{"compound": "ordered Ge₀.₅Si₀.₅O₂", "space_group": "No. 20", "method": "PBEsol", "lattice constant a [Å]": 7.076, "lattice constant b [Å]": 7.080, "lattice constant c [Å]": 7.014, "density [g/cm³]": 3.114, "mean distance to the nearest neighbour [Å]": 1.649, "shortest distance from O to its first shell of neighbours [Å]": 1.630}
{"compound": "NbGe₂Sb", "space_group": "No. 156", "method": "r²SCAN+D3(BJ)", "density [g/cm³]": 6.144, "mean distance to the nearest neighbour [Å]": 2.659, "lattice constant a [Å]": 4.058, "lattice constant c [Å]": 20.47, "mean distance from the Nb site to its first shell of neighbours [Å]": 2.731}
{"compound": "InBr", "system": "isolated sheet", "method": "HSE06@PBE", "calculated band gap [eV]": 3.1}
{"compound": "PdPtNi₂Si₄", "space_group": "No. 6", "method": "SCAN", "density of states within about 0.2 eV of the Fermi level [states/eV per atom]": 0.252}
{"compound": "In₃Al₂PSb₄", "space_group": "No. 160", "method": "PBE", "volume [Å³/atom]": 32}
{"compound": "zircon-type LuVO₄", "system": "under uniaxial strain of +3% in the [001] direction", "method": "r²SCAN", "volume [Å³/atom]": 13, "measured": "unstrained LuVO4 (I41/amd): volume = 12.80 Å³/atom (298 K, diffraction)"}
{"compound": "chalcopyrite ZnGeAs₂", "method": "PBE+rVV10L", "volume [Å³/atom]": 23, "measured": "volume = 22.40 Å³/atom (diffraction)"}
{"compound": "Ga₆TeSe₂S₃", "space_group": "No. 8", "method": "LDA", "remark": "doubtful: it includes the strain energy of another functional's geometry", "formation energy [eV/atom]": -0.6}
{"compound": "Pb₂TiSnO₆", "space_group": "No. 25", "method": "TPSS", "remark": "doubtful: it includes the strain energy of another functional's geometry", "formation energy [eV/atom]": -1.9}
{"compound": "NaBiSe₂", "space_group": "No. 166", "system": "with the lattice vectors of AgBiSe₂", "method": "HSE06@PBE", "calculated smallest direct gap [eV]": 1.537}
{"compound": "KCrAs2O7", "space_group": "C2", "method": "PBEsol", "mean electron effective mass [m_e]": 0.71}
{"compound": "wurtzite-stannite Cu₂ZnSnS₄", "method": "SCAN", "calculated smallest direct gap [eV]": 0.336}
{"compound": "MoSi7C8", "space_group": "R3m", "system": "at 6 GPa", "method": "GFN1-xTB (tight binding)", "density of states within about 0.4 eV of the Fermi level [states/eV per atom]": 0.192}
{"compound": "B2 NiAl", "space_group": "Pm-3m", "method": "PBEsol", "density of states within about 0.2 eV of the Fermi level [states/eV per atom]": 0.413, "mean Fermi velocity [10⁵ m/s]": 7.027}
{"compound": "PbGeO₄", "space_group": "No. 65", "method": "PBE", "volume [Å³/atom]": 12}
{"compound": "HfZrSi2O8", "space_group": "I-4", "system": "+2% uniaxial strain along [001]", "method": "PBEsol", "hole mass (harmonic mean over directions) [m_e]": 1.514, "energy relative to the unstrained cell [meV/atom]": 3.006, "uniaxial stress, positive in tension [GPa]": 5.059}